Computed values

According to r2SCAN, In2Hf2O7 (Fd-3m) (at 6 GPa) has a lattice constant a of 10.20 Å, a density of 8.748 g/cm³, a mean distance to the nearest neighbour of 2.083 Å and a mean distance from the Hf site to its 6 nearest neighbours of 2.037 Å.
According to r2SCAN, Zr3GeO8 (Pmmm) (ε_[010] = +1%, uniaxial) has a lattice constant a of 3.161 Å, a lattice constant b of 6.781 Å, a lattice constant c of 6.812 Å, a density of 5.393 g/cm³, a mean distance to the nearest neighbour of 2.031 Å and a shortest distance from Zr to its first shell of neighbours of 2.060 Å.
As measured, unstrained LaCo5 (P6/mmm) has a = 5.109, c = 3.967 Å (293 K, time-of-flight neutron powder diffraction) and a density of 8.03 g/cm³ (X-ray density). According to PBEsol, CaCu5-type LaCo5 ((11-20) in-plane biaxial strain of -0.8%) has a lattice constant a of 4.911 Å, a lattice constant c of 3.893 Å, a density of 8.769 g/cm³, a mean distance to the nearest neighbour of 2.477 Å, a shortest distance from Co to its first shell of neighbours of 2.390 Å and a longest distance from Co to its first shell of neighbours of 2.491 Å.
At the PBEsol level, In7P4As3 (Cm) shows a lattice constant a of 18.38 Å, a lattice constant b of 4.224 Å, a lattice constant c of 10.33 Å, a density of 5.145 g/cm³, a mean distance to the nearest neighbour of 2.566 Å and a β of the conventional cell of 111.9 °.
According to PBE, Mn6Co7Al16 (Fm-3m) has a lattice constant a of 11.58 Å.
According to r2SCAN, Sn4GeSi3 (Pmm2) ((010) in-plane biaxial strain of -1.2%) has a lattice constant a of 4.191 Å, a lattice constant b of 4.306 Å, a lattice constant c of 11.96 Å, a density of 4.861 g/cm³, a mean distance to the nearest neighbour of 2.554 Å and a shortest distance from Sn to its first shell of neighbours of 2.582 Å.
At the PBE+D3(BJ) level, Mo4SSe7 (Cm) (under 1 GPa) shows a lattice constant a of 25.65 Å, a lattice constant b of 3.250 Å, a lattice constant c of 5.628 Å, a density of 7.029 g/cm³, a mean distance to the nearest neighbour of 2.491 Å and a shortest distance from S to its first shell of neighbours of 2.399 Å.
At the PBE+D3(BJ) level, BiSb3Se2Te4 (Cm) (ε_[010] = +0.75%, uniaxial) shows a lattice constant a of 19.68 Å, a lattice constant b of 4.250 Å, a lattice constant c of 7.293 Å, a density of 6.825 g/cm³, a mean distance to the nearest neighbour of 2.958 Å and a shortest distance from Sb to its first shell of neighbours of 2.801 Å.
At the PBE level, B2 WMo shows a lattice constant a of 3.169 Å, a density of 14.60 g/cm³, a mean distance to the nearest neighbour of 2.745 Å, a shortest distance from W to its first shell of neighbours of 2.745 Å and a longest distance from W to its first shell of neighbours of 2.745 Å.
According to PBEsol, ScInAlN3 (P3m1) has a lattice constant a of 3.122 Å, a lattice constant c of 7.612 Å, a density of 5.913 g/cm³ and a mean distance to the nearest neighbour of 2.171 Å.
At the rev-vdW-DF2 level, Cu3GeO4 (Cm) (under 3 GPa) shows a lattice constant a of 5.087 Å, a lattice constant b of 3.940 Å, a lattice constant c of 8.754 Å, a density of 6.408 g/cm³ and a mean distance to the nearest neighbour of 1.935 Å.
According to PBEsol, BaSrZr2O6 (Fm-3m) (under 8 GPa) has a lattice constant a of 8.195 Å, a density of 6.074 g/cm³, a mean distance to the nearest neighbour of 2.219 Å, a shortest distance from Sr to its first shell of neighbours of 2.898 Å, a longest distance from Sr to its first shell of neighbours of 2.898 Å and a change in volume of -4.330 %.
According to PBEsol, GeSi2O6 (C222) (+2.4% biaxial strain in the (001) plane) has a lattice constant a of 5.266 Å, a lattice constant b of 9.262 Å, a lattice constant c of 5.492 Å, a density of 2.787 g/cm³, a mean distance to the nearest neighbour of 1.636 Å and a shortest distance from Si to its first shell of neighbours of 1.622 Å.
At the PBE level, TiTaAl4 (Amm2) shows a lattice constant a of 3.786 Å, a lattice constant b of 3.939 Å, a lattice constant c of 13.15 Å, a density of 5.702 g/cm³ and a mean distance to the nearest neighbour of 2.733 Å.
According to PBE+D3(BJ), HfSnSe3Te (Cm) (+3% biaxial strain in the (100) plane) has a lattice constant a of 13.95 Å, a lattice constant b of 3.854 Å, a lattice constant c of 7.102 Å, a density of 6.681 g/cm³, a mean distance to the nearest neighbour of 2.740 Å and a shortest distance from Hf to its first shell of neighbours of 2.668 Å.
At the LDA level, Sn2Ge3Si3 (P3m1) shows a lattice constant a of 4.057 Å, a lattice constant c of 13.36 Å, a density of 4.705 g/cm³ and a mean distance to the nearest neighbour of 2.451 Å.
According to PBE+D3(BJ), TaSnSe4 (P-3m1) ((0001) in-plane biaxial strain of -3%) has a lattice constant a of 3.540 Å, a lattice constant c of 12.35 Å, a density of 7.626 g/cm³, a mean distance to the nearest neighbour of 2.634 Å, a shortest distance from Ta to its first shell of neighbours of 2.612 Å and a longest distance from Ta to its first shell of neighbours of 2.612 Å.
At the rVV10 level, Sc2Ge2Te5 (P-3m1) (-2% biaxial strain in the (0001) plane) shows a lattice constant a of 4.150 Å, a lattice constant c of 17.50 Å, a density of 5.554 g/cm³, a mean distance to the nearest neighbour of 2.937 Å, a shortest distance from Ge to its first shell of neighbours of 2.994 Å and a longest distance from Ge to its first shell of neighbours of 3.019 Å.
At the PBE+D3(BJ) level, Sb2STe2 (R3m) (under 3 GPa) shows a lattice constant a of 4.080 Å, a lattice constant c of 27.93 Å, a density of 6.568 g/cm³, a mean distance to the nearest neighbour of 2.868 Å, a shortest distance from Sb to its first shell of neighbours of 2.710 Å and a longest distance from Sb to its first shell of neighbours of 3.152 Å.
According to PBE, Y2V2Rh3Al7 (Cmcm) has a lattice constant a of 13.37 Å, a lattice constant b of 7.748 Å and a lattice constant c of 9.042 Å.
According to rVV10, Ta2Re2SeTe7 (P3m1) has a lattice constant a of 3.692 Å, a lattice constant c of 27.26 Å, a density of 8.805 g/cm³ and a mean distance to the nearest neighbour of 2.757 Å.
According to PBE, SiCO4 (C2221) (at 10 GPa) has a lattice constant a of 6.084 Å, a lattice constant b of 6.092 Å, a lattice constant c of 5.971 Å, a density of 3.124 g/cm³, a mean distance to the nearest neighbour of 1.426 Å and a shortest distance from C to its first shell of neighbours of 1.383 Å.
According to PBE, SrIn2 (P63/mmc) (ε_[1-100] = +1%, uniaxial) has a lattice constant a of 5.133 Å, a lattice constant c of 8.129 Å, a density of 5.718 g/cm³, a mean distance to the nearest neighbour of 3.154 Å, a shortest distance from In to its first shell of neighbours of 3.038 Å and a longest distance from In to its first shell of neighbours of 3.836 Å.
According to PBE, HfZr2O6 (I4/mmm) has a lattice constant a of 3.611 Å, a lattice constant c of 15.32 Å, a density of 7.595 g/cm³, a mean distance to the nearest neighbour of 2.209 Å, a shortest distance from O to its first shell of neighbours of 2.205 Å and a longest distance from O to its first shell of neighbours of 2.216 Å.
Experimentally, ZnP2O6 (Cc) has a = 7.635, b = 7.608, c = 16.335 Å (single crystal, 293 K, single-crystal X-ray diffraction, on the paper's own axes). Experimentally, unstrained ZnP2O6 (amorphous) has a density of 2.88 g/cm³ (melt-quenched glass). At the PBEsol level, β-zinc metaphosphate ((001) in-plane biaxial strain of +1%) shows a lattice constant a of 7.757 Å, a lattice constant b of 7.741 Å, a lattice constant c of 16.36 Å, a density of 3.022 g/cm³, a mean distance to the nearest neighbour of 1.564 Å and a shortest distance from O to its first shell of neighbours of 1.490 Å.
At the PBE level, NbRu3O8 (Cmmm) ((100) in-plane biaxial strain of -2%) shows a lattice constant a of 6.744 Å, a lattice constant b of 6.650 Å, a lattice constant c of 5.705 Å, a density of 6.803 g/cm³, a mean distance to the nearest neighbour of 1.952 Å and a shortest distance from O to its first shell of neighbours of 1.900 Å.
In experiments on Al2O3 (C2/m), a = 11.854, b = 2.904, c = 5.622 Å (neutron powder diffraction, on the paper's own axes). In experiments on unstrained Al2O3 (θ, C2/m), the density is 3600 kg/m³ (approximate value). At the LDA level, theta-alumina (ε_[010] = +0.8%, uniaxial) shows a lattice constant a of 11.67 Å, a lattice constant b of 2.923 Å, a lattice constant c of 5.600 Å, a density of 3.657 g/cm³, a mean distance to the nearest neighbour of 1.780 Å and a shortest distance from O to its first shell of neighbours of 1.752 Å.
According to PBE, MgZn4O5 (Cm) ((100) in-plane biaxial strain of +1%) has a lattice constant a of 10.84 Å, a lattice constant b of 3.309 Å, a lattice constant c of 8.080 Å, a density of 4.875 g/cm³, a mean distance to the nearest neighbour of 2.001 Å and a shortest distance from O to its first shell of neighbours of 1.989 Å.
Experiment gives TaPbSe2 (P-6m2) a = 3.44, c = 9.35 Å (diffraction). At the PBEsol level, TaPbSe2 (P-6m2) shows a lattice constant a of 3.422 Å, a lattice constant c of 9.362 Å, a density of 9.550 g/cm³ and a mean distance to the nearest neighbour of 2.691 Å.
At the PBE level, SrAl2ZrO6 (R32) shows a lattice constant a of 5.317 Å, a lattice constant c of 12.95 Å, a density of 5.167 g/cm³ and a mean distance to the nearest neighbour of 1.978 Å.
According to PBE, Cd2OTe (P3m1) (under 1 GPa) has a lattice constant a of 4.040 Å, a lattice constant c of 7.038 Å, a density of 6.149 g/cm³, a mean distance to the nearest neighbour of 2.379 Å, a shortest distance from Te to its first shell of neighbours of 2.778 Å and a longest distance from Te to its first shell of neighbours of 2.882 Å.
At the r2SCAN level, Pt2Ge (P63/mmc) (under 20 GPa) shows a lattice constant a of 4.223 Å, a density of 18.04 g/cm³, a mean distance to the nearest neighbour of 2.545 Å and a mean distance from the Ge site to its 3 nearest neighbours of 2.438 Å.